Simulation summary

Formula & Space group & Case & Theory & Remark & Result & experiment \\
\hline
Ge$_4$Si$_7$C & P3m1 & - & vdW-DF & doubtful: it includes the strain energy of another functional's geometry & E$_{form}$ 0.28 eV/atom & - \\
Ba$_3$Sr$_2$PbO$_6$ & C2 & - & HSE & - & average Pb-site bond length (6 nearest neighbors) 2.722 Å & - \\
InGaAl5P7 & R3m & +2% biaxial strain in the (0001) plane & HSE & - & effective mass of electrons 0.34 m0 & - \\
LiVPtZn & F-43m & - & LDA & - & lowest optical phonon frequency at Γ (imaginary shown as negative) 195.4 1/cm & - \\
BaSrRu$_2$O$_6$ & P6$_3$/mmc & under 2 GPa & GGA-PBEsol & - & electronic density of states near the Fermi level (within about 0.4 eV) 0.590 states/eV per atom & - \\
CrAl$_3$ & I4/mmm & - & HISS & not the ground state & mean atomic volume 15.3 Å³/atom & - \\
MnSnS4 & P2/m & spins ferromagnetic & r2SCAN+rVV10 & - & magnetic moment 0.50 μ_B/atom & - \\
C$_{24}$H$_{20}$Si & P-42$_1$c & +1% equibiaxial strain in (110), other strain components zero & r2SCAN+D3(BJ) & - & hole conductivity effective mass (directional harmonic mean) 2.795 m0; E(ε) − E(0) 0.150 meV/atom; ⟨σ$_∥$⟩ (tension positive) 0.310 GPa & - \\
InGaB$_4$As$_6$ & Cm & uniaxial [001] strain of -1% & PBE0 & - & theoretical minimum direct energy gap 1.782 eV & - \\
Nb & Fm-3m & - & GFN1-xTB (tight binding) & - & mean atomic volume 19.2 Å³/atom & Nb (Im-3m): volume 18.07 Å³/atom (diffraction) \\
GeSe$_2$ & C2/c & at the lattice parameters of SiSe$_2$ & GGA-PBEsol & - & theoretical minimum direct energy gap 0.209 eV & unstrained GeSe2 (P21/c): band gap 2.5 eV (crystalline) \\
CaRhO6Br & P312 & -1.2% biaxial strain in the (0001) plane & B1WC & - & theoretical minimum direct energy gap 2.704 eV & - \\
SbSO & I4/mmm & - & r²SCAN & - & unit-cell parameter a 3.817 Å; cell length c 14.30 Å; crystal density 5.414 g cm⁻³; average nearest-neighbour interatomic distance 2.196 Å; shortest bond length from Sb to its first coordination sphere 2.271 Å; distance from Sb to its farthest first-shell neighbor 2.271 Å & - \\
SrCu3Ge4O12 & Im-3 & - & r²SCAN & doubtful & effective mass of electrons 4.36 m0 & - \\
alpha-PbO & P4/nmm & - & HSE & - & theoretical bandgap 1.89 eV & band gap 1.9 eV (tetragonal alpha-PbO, optical measurement) \\
TiPdPt$_6$ & C2/m & - & PET-OMAD-S (machine-learned potential) & - & arithmetic mean of the Voigt and Reuss shear moduli 83.98 GPa; E$_{Hill}$ 226.2 GPa; Poisson's ratio (Voigt–Reuss–Hill average) 0.347; longitudinal sound speed in the polycrystalline material 4.397 km/s; polycrystalline transverse sound velocity 2.129 km/s; elastic-constant Debye temperature T$_D$ 289.9 K & - \\
Ti$_5$BSn$_3$ & P6$_3$/mcm & - & r²SCAN & - & E$_{form}$ -0.55 eV/atom & - \\
hexagonal WSi$_2$ & - & uniaxial [0001] strain of +1% & SCAN & - & theoretical minimum direct energy gap 0.937 eV & - \\
Ta2GaC MAX phase & P63/mmc & -2% biaxial strain in the (0001) plane & GGA-PBEsol & - & mean atomic volume 13.7 Å³/atom & - \\
Mg$_2$Co$_2$Ga$_3$ & C2/m & - & GGA-PBEsol & - & E$_{form}$ -0.23 eV/atom & - \\
Sc$_5$Ta$_4$S & I4/mmm & - & r²SCAN & - & compression modulus 93 GPa & - \\
Mn$_4$PtNi$_5$ & C2/m & - & PBEsol+DMFT & - & largest long-lived d-shell local moment in the paramagnetic state 3.557 Bohr magnetons; largest unscreened (instantaneous) d-shell local moment 3.713 Bohr magnetons & - \\
Ba$_4$SnCl$_{10}$ & I4/m & - & HSE & - & effective mass of electrons 1.84 m0 & - \\
V2Pt2Se7Te & P3m1 & no spin & rVV10 & - & mean atomic volume 22.6 Å³/atom & - \\